1. Ag₄Sn [C2/m], (100)-plane biaxial strain: +1.2%: PBEsol (remark: doubtful) density of states within about 0.2 eV of the Fermi level 0.252 states/eV per atom
2. FeCo₃Pd₃ [Imm2], pressure: 4 GPa: PBEsol density of states within about 0.2 eV of the Fermi level 0.827 states/eV per atom, spin polarisation near the Fermi level -67.22 %, largest spin moment on one atom 2.780 μB
3. W₂ReSSe₅ [Cm], under biaxial strain of +3% in the (001) plane, other dimensions fixed: mBEEF density of states within about 0.2 eV of the Fermi level 0.548 states/eV per atom
4. CrPt₆Bi [P4/mmm]: HLE17 density of states within about 0.2 eV of the Fermi level 0.990 states/eV per atom, spin polarisation near the Fermi level 39.42 %, largest spin moment on one atom 3.886 μB
5. PdPt2AgO6 [Cmmm]: r2SCAN density of states within about 0.2 eV of the Fermi level 0.381 states/eV per atom
6. NbRuCo2 [Amm2]: r2SCAN density of states within about 0.2 eV of the Fermi level 0.986 states/eV per atom
7. Sc₄RuCu₂Zn [R3̄m]: r2SCAN+rVV10 density of states within about 0.2 eV of the Fermi level 0.628 states/eV per atom
8. Au₂CuZn [P4/mmm]: PBEsol density of states within about 0.2 eV of the Fermi level 0.273 states/eV per atom
9. InAlTe3 [Pm-3m]: r2SCAN (remark: doubtful) density of states within about 0.2 eV of the Fermi level 0.555 states/eV per atom
10. CoNiCu₃ [Imm2]: HSE06 density of states within about 0.2 eV of the Fermi level 0.250 states/eV per atom, spin polarisation near the Fermi level -19.40 %, largest spin moment on one atom 2.233 μB
11. L12 ZrAl3 [Pm-3m]: PBEsol density of states within about 0.2 eV of the Fermi level 0.460 states/eV per atom, shear modulus (Hill average) 71.21 GPa, Young's modulus (Hill average) 175.5 GPa, elastic constant C11 189.3 GPa, elastic constant C12 69.28 GPa, elastic constant C44 79.85 GPa [experiment: ZrAl3 (I4/mmm): Young's modulus 200 GPa (295 K, Berkovich nanoindentation)]
12. RuIrNi₂Al₄ [Pmm2]: BLYP density of states within about 0.2 eV of the Fermi level 0.475 states/eV per atom
13. PdAu₄Ag₃ [I4/mmm]: HSE06 density of states within about 0.2 eV of the Fermi level 0.272 states/eV per atom
14. BaIr₂In₅ [Immm]: PBEsol density of states within about 0.2 eV of the Fermi level 0.491 states/eV per atom
15. LuNi2 Laves phase [Fd-3m], on the lattice of PuNi2: optPBE-vdW density of states within about 0.2 eV of the Fermi level 0.688 states/eV per atom, shear modulus (Hill average) 44.75 GPa, Young's modulus (Hill average) 118.7 GPa, elastic constant C11 157.8 GPa, elastic constant C12 92.55 GPa, elastic constant C44 55.27 GPa
16. PtCo₃Al₄ [P4/mmm], +0.75% uniaxial deformation along [110]: LDA density of states within about 0.2 eV of the Fermi level 0.343 states/eV per atom, energy relative to the unstrained cell 0.697 meV/atom, uniaxial stress, positive in tension 1.953 GPa
17. Cu₃GeO₄ [I4̄2m]: TM density of states within about 0.2 eV of the Fermi level 0.601 states/eV per atom, spin polarisation near the Fermi level -86.85 %, largest spin moment on one atom 0.306 μB
18. uranium trisilicide [Pm3̄m], under biaxial strain of +1.5% in the (001) plane, other dimensions fixed: r2SCAN+rVV10 density of states within about 0.2 eV of the Fermi level 0.697 states/eV per atom, mean Fermi velocity 4.460 10⁵ m/s, energy relative to the unstrained cell 7.039 meV/atom, mean in-plane stress, positive in tension 4.643 GPa
19. beta-niobium subcarbide [P3̄1m], uniaxial ε_[112̄0] = -3%, ε⊥ = 0: MS-B86bl density of states within about 0.2 eV of the Fermi level 0.419 states/eV per atom
20. tantalum(IV) sulfide [R3̄m]: vdW-DF density of states within about 0.2 eV of the Fermi level 0.546 states/eV per atom
21. Mg₂Ga₆N [Fm3̄m]: r2SCAN (remark: doubtful) density of states within about 0.2 eV of the Fermi level 0.315 states/eV per atom
22. CoNi₇ [Fm3̄m], under biaxial strain of -1.5% in the (001) plane, other dimensions fixed: LDA density of states within about 0.2 eV of the Fermi level 1.481 states/eV per atom, spin polarisation near the Fermi level -78.95 %, largest spin moment on one atom 1.572 μB, energy relative to the unstrained cell 8.246 meV/atom, mean in-plane stress, positive in tension -9.258 GPa
23. Ti₆Ga₂N [Fm3̄m]: rSCAN density of states within about 0.2 eV of the Fermi level 1.259 states/eV per atom
24. V₃Cr₃Ge₂ [Pmm2]: LDA density of states within about 0.2 eV of the Fermi level 0.485 states/eV per atom